Computed values

CsYZr2O6 [P4/mmm] by DFT-PBE → volume 14.5 Å³ per atom
Pb7SSe3Te3 [Cm] by DFT (r2SCAN) → volume 31.5 Å³ per atom
CoCuAl3 [P3m1] by DFT-PBEsol → volume 13.8 Å³ per atom
K2TaVO6 [Amm2], -1.5% biaxial strain in the (001) plane by DFT-PBEsol → volume 12.1 Å³ per atom
BaMgHfTiO6 [Pmmm] by SevenNet-l3i5 (machine-learned potential) → volume 13.2 Å³ per atom
AlB2-type tantalum diboride [P6/mmm], -0.75% biaxial strain in the (0001) plane by DFT (LDA) → volume 8.8 Å³ per atom [experimental value: unstrained TaB2 (P6/mmm): volume 8.81 Å³/atom (diffraction)]
GaAl2AsSb2 [Imm2] by MACE-MPA-0 (machine-learned potential) → volume 27.7 Å³ per atom
La2O3 (lanthanum oxide) [Pbcn] by DFT-PBE → volume 17.5 Å³ per atom [experimental value: La2O3 (Ia-3): volume 18.62 Å³/atom (diffraction)]
BAs (boron arsenide) [P63/mmc], +1% biaxial strain in the (0001) plane by r2SCAN+rVV10 → volume 18.8 Å³ per atom [experimental value: unstrained BAs (F-43m): volume 13.63 Å³/atom (diffraction)]
Sc3TiO6 [P-62m] by SevenNet-l3i5 (machine-learned potential) → volume 14.3 Å³ per atom
γ′-Cu3Al by DFT (r2SCAN) → volume 12.1 Å³ per atom
ordered Ba0.75Sr0.25CoO3 [Pm], spins ferromagnetic by DFT-PBEsol → volume 12.6 Å³ per atom
ordered Ba0.5Ca0.5TiO3 [Pmm2] by DFT-PBE → volume 13.2 Å³ per atom
B3Sb2As [Imm2] by DFT (LDA) → volume 16.0 Å³ per atom
ScSi2NbO8 [I-4m2], +1.2% biaxial strain in the (001) plane by MACE-MPA-0 (machine-learned potential) → volume 11.0 Å³ per atom
LaNbO4 (lanthanum niobate) [P2/c] by DFT-PBE → volume 14.0 Å³ per atom [experimental value: LaNbO4 (C2/c): volume 13.95 Å³/atom (diffraction)]
VMoCSi [P3m1] by DFT (LDA) → volume 11.5 Å³ per atom
tetragonal rutile tin dioxide by AM05 → volume 12.6 Å³ per atom [experimental value: volume 11.91 Å³/atom (diffraction)]
PbSrTi2O6 [P4/mmm] by DFT-PBE → volume 12.4 Å³ per atom
ordered Cd0.5Hg0.5S [R3m], +1% uniaxial strain along [11-20] by r2SCAN+D4 → volume 25.5 Å³ per atom
rutile NiF2 [P42/mnm], -1.6% biaxial strain in the (001) plane by DFT-PBEsol → volume 10.7 Å³ per atom [experimental value: unstrained NiF2 (P42/mnm): volume 11.11 Å³/atom (diffraction)]
MoFeAl6 [C2/m], -2.4% biaxial strain in the (100) plane by DFT-PBEsol → volume 13.7 Å³ per atom
MnFe2Pt4Ni5 [Pmm2] by DFT (LDA) → volume 12.1 Å³ per atom
Ca3VRhO6 [R-3c] by PBE+U → volume 12.2 Å³ per atom